Simulation summary

- rhombohedral PbZnAg4La2 [R-3m]: DFT-PBE electronic density of states near the Fermi level (within about 0.2 eV) 0.435 states/eV per atom
- NbCrN [P4/nmm], +2.4% biaxial strain in the (001) plane: LAK electronic density of states near the Fermi level (within about 0.2 eV) 0.422 states/eV per atom
- monoclinic Ni2PdTiSi4 [Pm]: revPBE electronic density of states near the Fermi level (within about 0.2 eV) 0.558 states/eV per atom
- cubic Bi2Na [Fd-3m]: DFT-PBEsol (remark: doubtful: the k-mesh, or the interpolation on it, may be too coarse) electronic density of states near the Fermi level (within about 0.2 eV) 0.630 states/eV per atom
- Ni [Fm-3m]: DFT-r2SCAN electronic density of states near the Fermi level (within about 0.2 eV) 1.229 states/eV per atom, Fermi-surface average of v_F 3.567 10⁵ m/s, spin polarization P close to the Fermi level -76.90 %, maximum local spin moment 0.814 Bohr magnetons; vs experiment: ordered moment = 0.62 μB (for Ni, neutron scattering)
- orthorhombic NiTiGeSi [Pmn21]: optB88-vdW electronic density of states near the Fermi level (within about 0.2 eV) 0.432 states/eV per atom
- tetragonal GaMnGe [P4/nmm], (100)-plane biaxial strain: +1%: RPBE electronic density of states near the Fermi level (within about 0.2 eV) 0.486 states/eV per atom, spin polarization P close to the Fermi level 22.10 %, maximum local spin moment 2.291 Bohr magnetons; vs experiment: unstrained GaMnGe (Cu2Sb type, P4/nmm): ordered moment = 1.66 μB (for Mn, M(I) site)
- hexagonal In2CdGeO6 [P-6m2], under an applied pressure of 10 GPa: DFT-PBEsol electronic density of states near the Fermi level (within about 0.2 eV) 0.086 states/eV per atom